DFT results

As measured, Cu3AsS4 (Pmn21) has a volume of 18.37 Å³/atom (diffraction). Within r2SCAN+rVV10, Cu3AsS4 in Pmn2_1, no. 31 is found to have a volume of 17.9 Å³ per atom.
Within HSE06, LaSbO in C2/m, no. 12 is found to have a calculated band gap of 0.00 eV.
Within r²SCAN, Gd7InNb8O32 in C2 is found to have a volume of 12.6 Å³ per atom.
Gd7GaMo12O48 in Cm was studied in r²SCAN, where its volume equals 17.0 Å³ per atom.
Within r²SCAN, a Ta3PrO9(10-2) slab in P2_1/m, no. 11 (remark: 4f levels left out) is found to have an ionization energy of 6.93 eV.
Within r²SCAN, Cu2Pd3Ca in P6/mmm, no. 191 is found to have a volume of 16.8 Å³ per atom.
An O-on-N substitution in NaSi2N3 in Cmc2_1, no. 36 was studied in the study of a defect in HSE06 (on r2SCAN's structures), where its defect's acceptor level by HSE06, above the valence-band top equals 4.67 eV, its defect's deepest level by HSE06, from the nearer band edge equals 1.08 eV and its dopant donor level below the conduction-band bottom, by HSE06 equals 1.08 eV.
In4Au3AgTe8 in P1, no. 1 was studied in r2SCAN+rVV10 (remark: 49% if the elements aren't told apart), where its share of the equilibrium shape on its main form of face equals 16 %.
Within r²SCAN, CsCO2N5 in C2/c, no. 15 is found to have a density of 2.90 g/cm³, an energy above competing phases of 614 meV/atom and a cohesive energy of 4.36 eV/atom.
La8Ga7VO24 in P-1 was studied in HSE06, where its formation energy equals -2.85 eV per atom.
Zn2SrO3 in Immm, no. 71 was studied in a hybrid's calculation of manganese's light (HSE06 ΔSCF on r2SCAN+U's structure, scaled to measurement), where its energy of Mn²⁺'s emission equals 1.572 eV.
Zn2Os2B in Cmcm, no. 63 was studied in r²SCAN, where its formation energy equals 0.03 eV per atom.
Within r2SCAN+U, Na3Co2SbO6 in C2/m is found to have a density of 5.05 g/cm³ and an energy above competing phases of -50 meV/atom.
Within r²SCAN, Hf4PbC3 in P63/mmc is found to have a bulk modulus of 176 GPa.
a W2Ti2C3(10-17) slab in R-3m, no. 166 (slab: large) was studied in RPBE, where its adsorption energy of H by RPBE equals -0.55 eV, its adsorption energy of OH by RPBE equals -0.47 eV and its adsorption energy of H less that of OH by RPBE equals -0.08 eV.
Within PBE0, Al5Bi3O12 in Ia-3d, no. 230 is found to have a formation energy of -2.36 eV per atom.
NbInO3 in R-3, no. 148 was studied in HSE06, where its formation energy equals -2.16 eV per atom.
Cu3Au4 in I4/mmm was studied in r²SCAN, where its formation energy equals -0.05 eV per atom.
Within RPBE, the (111) surface of MgPd6Sb in Fm-3m (slab: large) is found to have an adsorption energy of H by RPBE of -0.50 eV.
Within r²SCAN, PdCd15Hg16O16Se16 in P1, no. 1 (remark: the magnetic order is undecided) is found to have a magnetic moment of 0.03 μB per atom.
Within the study of a defect (r2SCAN, against HSE06's band edges), interstitial H in β-CdP2 in P43212 is found to have a defect's formation energy in mid-gap, under the growth that favours it of 1.50 eV.
Within r²SCAN, Sm11Y5O24 in P1 is found to have an electronic permittivity by r2SCAN of 3.88.
YAB (YAl3B4O12) in R32, no. 155 was studied in r²SCAN, where its shear modulus equals 92 GPa and its Young's modulus equals 239 GPa.
Within r²SCAN, AuAg2Ca in I4/mmm, no. 139 is found to have a formation energy of -0.34 eV per atom.